{"compound": "bromellite (beryllium monoxide)", "observed": "bulk modulus 224.4 GPa", "method": "r2SCAN, Reuss's bound at 300 K", "BR (300 K, r2SCAN) [GPa]": 215}
{"compound": "CoNiBeSi", "space_group": "P4/nmm", "method": "r2SCAN, Reuss's bound at 300 K", "BR (300 K, r2SCAN) [GPa]": 211.4}